First-principles data

rhombohedral VTaGe₂ (R3̄m) by MACE-MPA-0 (machine-learned potential) → c44 113.7 GPa, ν_VRH 0.323, longitudinal acoustic velocity (polycrystalline average) 4.697 km/s, polycrystalline shear wave velocity 2.402 km/s, θ_D from the mean sound velocity 313.8 K
delta′-NbN (P63/mmc) by PET-OMAD-S (machine-learned potential) → c44 205.7 GPa, ν_VRH 0.239, longitudinal acoustic velocity (polycrystalline average) 8.200 km/s, polycrystalline shear wave velocity 4.803 km/s, θ_D from the mean sound velocity 720.0 K; vs experimental value: NbN (hexagonal epsilon-NbN, P63/mmc): Poisson's ratio 0.272 (ceramic, 300 K, ultrasonic interferometry), longitudinal speed of sound 8.77 km/s (ceramic, 300 K, ultrasonic interferometry), transverse speed of sound 4.91 km/s (ceramic, 300 K, ultrasonic interferometry); NbN (phase not stated): Debye temperature 309 K
tetragonal MgHgSe₂ (P4̄m2) by CHGNet 0.3.0 (machine-learned potential) → c44 6.30 GPa, ν_VRH 0.432, longitudinal acoustic velocity (polycrystalline average) 2.996 km/s, polycrystalline shear wave velocity 1.037 km/s, θ_D from the mean sound velocity 114.3 K
rhombohedral Al₂TeSe (R3m) by PET-OMat-S+D3(BJ) (machine-learned potential) → c44 5.72 GPa, ν_VRH 0.290